formula & symmetry & case & functional & remark & result & measured \\
\hline
gallium(III) selenide & I4_1md, No. 109 & - & r2SCAN+SOC & - & calculated electronic band gap 2.20 eV & Ga2Se3 (β, Cc): band gap = 2.04 eV (77 K, indirect, electroabsorption) \\
Cd5Hg3S8 & P3m1, No. 156 & biaxially strained by -3% in the (0001) plane & r2SCAN50 & - & calculated direct band gap 3.633 eV & - \\
Fe6Ni3SiGe2 & Imm2, No. 44 & - & PBEsol & - & atomic volume 11.2 Å^3/atom & - \\
MgPdZn & Amm2, No. 38 & - & PET-MAD-S 1.6 (machine-learned potential) & - & G_VRH 35.80 GPa; E_VRH 94.78 GPa; Poisson's ratio (Hill) 0.324; longitudinal sound speed in the polycrystalline material 4.405 km/s; aggregate shear-wave velocity VS 2.248 km/s; Debye temperature ΘD from the average sound velocity 301.9 K & - \\
Os3As2 & P-3m1, No. 164 & strained +4.5% in shear between [0001] and [11-20] & HSE06 & without LO-TO splitting & highest optical phonon frequency at Γ 296 cm⁻¹ & - \\
Ta3Pd2Zn & P4mm, No. 99 & at the lattice parameters of Zr3Pd2Zn & r2SCAN+D3(BJ) & - & DOS near EF (about ±0.2 eV) 0.682 states/eV per atom & - \\
LaNaSeTe & R-3m & - & SevenNet-l3i5 (machine-learned potential) & without LO-TO splitting & highest optical phonon frequency at Γ 171 cm⁻¹ & - \\
Ta2FeMo2Ni & C2/m, No. 12 & - & PBEsol & - & atomic volume 14.5 Å^3/atom & - \\
Ge3SeS5 & P3m1 & - & PBEsol & - & calculated electronic band gap 0.00 eV & - \\
delafossite silver aluminate & R-3m, No. 166 & - & rVV10 & - & calculated direct band gap 2.832 eV & - \\
HfSc3Ta4Ga4 & I4mm & -3% uniaxial strain along [100] & r2SCAN+D3(BJ)-ATM & - & DOS near EF (about ±0.4 eV) 0.660 states/eV per atom; σ (uniaxial, tension positive) -8.555 GPa & - \\
Ru4GeSi3 & R3, No. 146 & at a pressure of 8 GPa & r2SCAN & - & unit-cell edge length a 6.604 Å; c-axis length 8.191 Å; volumetric mass density 9.037 g cm⁻³; ⟨dNN⟩ 2.381 Å; shortest Si–neighbor distance in the first coordination shell 2.372 Å; distance from Si to its farthest first-shell neighbor 2.945 Å & - \\
La2Sc & Cmcm, No. 63 & - & rev-vdW-DF2 & - & calculated electronic band gap 0.00 eV & - \\
gurimite (barium orthovanadate) & - & biaxially strained by -0.5% in the (0001) plane & DD-r2SCANH & - & calculated direct band gap 6.840 eV & unstrained Ba3V2O8 (R-3m): band gap = 3.57 eV (powder, UV-vis diffuse reflectance) \\
Hg3ZnTe4 & Pm & -3.6% uniaxial strain along [100] & PBE0-1/3 & - & calculated electronic band gap 1.67 eV & - \\
wurtzite CdS & P63mc & -2.25% uniaxial strain along [1-100] & OFR2 & - & atomic volume 24.8 Å^3/atom & unstrained CdS (P63mc): volume = 25.12 Å³/atom (diffraction) \\
SnGeSi & P3m1, No. 156 & biaxially strained by -1% in the (0001) plane & HSE06 & without LO-TO splitting & highest optical phonon frequency at Γ 466 cm⁻¹ & - \\
MgLu2HfO6 & R3, No. 146 & - & r2SCAN & - & G_VRH 77.05 GPa; E_VRH 197.8 GPa; elastic tensor component C11 293.1 GPa; elastic tensor component C12 136.2 GPa; elastic tensor component C13 86.92 GPa & - \\
HfPtSi & F-43m, No. 216 & - & PET-MAD-S 1.6 (machine-learned potential) & - & atomic volume 18.6 Å^3/atom & HfPtSi (Pnma): volume = 15.91 Å³/atom (diffraction) \\
MgZrZnSn & Pmmm, No. 47 & - & r2SCAN+D3(BJ)-ATM & - & DOS near EF (about ±0.2 eV) 0.320 states/eV per atom; average band velocity magnitude at EF 6.825 10⁵ m/s & - \\
hexagonal close-packed rhodium metal & - & - & MN15-L & - & DOS near EF (about ±0.2 eV) 1.653 states/eV per atom & - \\
CaRh3Ga2 & P6/mmm, No. 191 & - & PBEsol & - & room-temperature resistivity 20.9 μΩ-cm & - \\
K3H2F & I4/mmm, No. 139 & - & PBEsol & - & E_f -1.05 eV/atom & - \\
Al4PAs3 & R3m, No. 160 & biaxially strained by +2% in the (0001) plane & r2SCAN & - & atomic volume 22.9 Å^3/atom & - \\
LaNiCu2 & R3m & - & HSEsol & - & lowest optical-branch frequency at the BZ center (negative for an imaginary mode) 61.37 cm⁻¹ & - \\
Cd2Be2SSe3 & P3m1, No. 156 & - & SevenNet-0 (machine-learned potential) & - & E_f -0.64 eV/atom & - \\
Cs2HgBr & Cmcm & - & HSE06 & - & DOS near EF (about ±0.4 eV) 0.399 states/eV per atom & - \\
diniobium nitride & P4_2/mnm, No. 136 & - & r2SCAN & - & DOS near EF (about ±0.2 eV) 0.671 states/eV per atom; free-carrier plasma energy averaged over all directions 4.780 eV; intraband plasma frequency ωp (E ∥ ab) 4.866 eV; Drude plasma energy ħω_p along the c axis 4.602 eV; orientation-averaged ρλ product 9.452 10⁻¹⁶ Ω m²; basal-plane ρλ 9.559 10⁻¹⁶ Ω m² & - \\
B4PAsSb2 & I-42m, No. 121 & biaxially strained by -1.5% in the (001) plane & LDA & - & strain energy per atom 6.019 meV per atom; half-trace of the in-plane stress tensor (compression negative) -4.376 GPa & - \\
β-Ge3N4 & P63/m & at 10 GPa & PBEsol & - & atomic volume 11.8 Å^3/atom & - \\
perovskite potassium magnesium fluoride & - & strained +2.25% in shear between [001] and [110] & r2SCAN & - & ⟨dNN⟩ 2.145 Å; shortest Mg–neighbor distance in the first coordination shell 1.985 Å; distance from Mg to its farthest first-shell neighbor 1.985 Å & - \\
silver aluminum telluride & P4_2/m, No. 84 & - & vdW-DF3-opt1 & - & average electron effective mass 0.69 m_e & - \\